Simulation summary

| formula | space group | case | lab value | method | remark | result |
|---|---|---|---|---|---|---|
| alpha-quartz GeO2 | P3221 | - | volume 13.53 Å³/atom (diffraction) | PBE | - | volume 14 Å^3/atom |
| IrTe2 | P-3m1 | (10-10) surface, 13.6 Å film | - | optB88-vdW | - | specific surface energy 0.9 J/m2 |
| alpha-quartz O<sub>2</sub>Si | - | gallium-on-silicon substitution, 1 out of 9 | - | r²SCAN | - | unit-cell parameter a 4.972 Å; length of lattice vector c 5.444 Å; average of the 4 shortest interatomic distances from the doping site 1.808 Å; relative change in mean atomic volume 3.434 % |
| Sc2Ni2Sn | P4/mbm | (100) surface, 10.5 Å film | - | r²SCAN | doubtful: it includes the strain energy of another functional's geometry | specific surface energy 1.5 J/m2 |
| AlGa<sub>2</sub>N<sub>3</sub>(010) surface | Imm2, No. 44 | 14.2 Å thick | - | PBEsol | - | electron affinity χ 3.8 eV |
| Al<sub>2</sub>AsInP<sub>2</sub>(100) surface | Imm2, No. 44 | 4.0 Å thick | - | PBEsol | - | average nearest-neighbour interatomic distance 2.358 Å; vertical distance between the film's topmost and bottommost nuclei 2.637 Å; minimum atomic pair distance r<sub>min</sub> 2.298 Å |
| CdLiNaO<sub>4</sub>Si | Pmm2, No. 25 | - | - | PBE0@PBE | - | calculated bandgap 2.6 eV |
| CoMn | Pm-3m, No. 221 | - | - | PBEsol | - | magnetic moment per atom 2.0 μ_B/atom |